Calculations on wurtzite beryllium monoxide with MS1 yield an average volume per atom of 6.9 Å3/atom. Experimentally, it has a volume of 6.90 Å³/atom (diffraction).

With DFT-PBEsol, we obtain for copper(I) dicyanamide (CuC2N3) in Pnma ((001)-plane biaxial strain: -1%) an average volume per atom of 13.8 Å3/atom.

Calculations on WMo2Ni2 in I4mm (-0.8% uniaxial strain along [001]) with PET-MAD-S 1.6 (machine-learned potential) yield an average volume per atom of 13.6 Å3/atom.

With DFT-PBEsol, we obtain for Ir1 Ni1 Sr1 in Imma (under uniaxial strain of -1.6% in the [100] direction) an average volume per atom of 17.3 Å3/atom.

Calculations on Al2 Nb3 in P4/mbm (at a pressure of 20 GPa) with DFT-PBEsol yield an average volume per atom of 15.2 Å3/atom.

Calculations on B2 HfIr in Pm-3m with PET-OMat-S (machine-learned potential) yield an average volume per atom of 17.6 Å3/atom.

Calculations on Ge2SiC in R3m with OFR2 yield an average volume per atom of 16.1 Å3/atom.

With DFT-PBEsol, we obtain for Al1 Co2 Si2 in P-3m1 an average volume per atom of 12.0 Å3/atom.

With DFT-HSE06, we obtain for Al2 Cu1 Pt1 Ti2 in P-6m2 an average volume per atom of 15.0 Å3/atom.

Calculations on Cd1 Cr1 I6 Tl1 in P312 with SevenNet-0 (machine-learned potential) yield an average volume per atom of 41.4 Å3/atom.

With BEEF-vdW, we obtain for Ge6 Se5 Te1 in C2/m (at a pressure of 8 GPa) an average volume per atom of 21.4 Å3/atom.

With DFT-r2SCAN, we obtain for Bi1 In1 Ni1 Pd1 in P4mm an average volume per atom of 19.2 Å3/atom.

With PET-OMat-S (machine-learned potential), we obtain for ordered HfZrCSe0.5S0.5 in P3m1 (ordering with P3m1 symmetry, 37% of pairs unlike) an average volume per atom of 15.8 Å3/atom.

With DFT-PBEsol, we obtain for Ba5AuZn4 in P4/mmm (+1.5% uniaxial strain along [100]) an average volume per atom of 31.5 Å3/atom.

Calculations on Hf4 Mo1 Nb4 in I4/mmm (under uniaxial strain of -2.4% in the [100] direction) with PET-OMAD-S (machine-learned potential) yield an average volume per atom of 18.8 Å3/atom.

Calculations on SrMnWO6 in P312 with DFT-r2SCAN yield an average volume per atom of 13.3 Å3/atom.